Simulation summary

When TaNbSb4 (P2/m) (1 + 1 superlattice) is calculated with GGA-PBEsol, the V/N is 22.2 Å3/atom.
We ran GGA-PBE on Sn$_{2}$SiGeC$_{4}$ (P3m1) (1/1 superlattice) and found that its V/N is 13.8 Å3/atom.
When TiSnSe$_{2}$S$_{2}$ (P3m1) (2/2 superlattice) is calculated with PBE+D3(BJ), the V/N is 22.1 Å3/atom.
When Ga$_{2}$AlInAs$_{2}$Sb$_{2}$ (Pm) (3/3 superlattice) is calculated with PET-OMAD-S (machine-learned potential), the V/N is 26.9 Å3/atom.
We ran Stillinger-Weber (force field) on Cd3ZnS2TeSe (Pm) (2 + 2 superlattice) and found that its V/N is 26.2 Å3/atom.
We ran GGA-PBE on CdZnSeTe (R3m) and found that its V/N is 29.6 Å3/atom.
We ran PW91 on rock-salt PbSe (Fm-3m) and found that its V/N is 29.8 Å3/atom. Experimentally, it has a volume of 28.45 Å³/atom (120 K, diffraction).
We ran r²SCAN on Li$_{6}$O$_{2}$BrCl (P4/mmm) (2/2 superlattice) and found that its V/N is 11.8 Å3/atom.
When W2S3Se (P3m1) is calculated with PBE+D3(BJ), the V/N is 18.0 Å3/atom.
We ran r²SCAN on Li4Ag2BiSb (P-4m2) (2 + 2 superlattice) and found that its V/N is 18.8 Å3/atom.
When Y$_{2}$Ag$_{2}$MgSn (P3m1) (2/2 superlattice) is calculated with GGA-PBE, the V/N is 23.8 Å3/atom.
When Cd$_{2}$SeTe (P3m1) is calculated with Stillinger-Weber (force field), the V/N is 30.7 Å3/atom.
We ran GGA-PBEsol on Hf$_{3}$Zr$_{3}$C$_{2}$N$_{2}$ (R$\bar{3}$) (2/2 superlattice) and found that its V/N is 14.3 Å3/atom.
We ran GGA-PBEsol on cubic CsPbBr3 (Pm-3m) and found that its V/N is 40.7 Å3/atom. As measured, it has a volume of 40.45 Å³/atom (diffraction).
We ran PET-OMAD-S+D3(BJ) (machine-learned potential) on cesium calcium bromide (P6$_{3}$/mmc) and found that its V/N is 33.5 Å3/atom.
We ran GGA-PBE on CuPt-ordered Ga$_{2}$PAs and found that its V/N is 22.5 Å3/atom.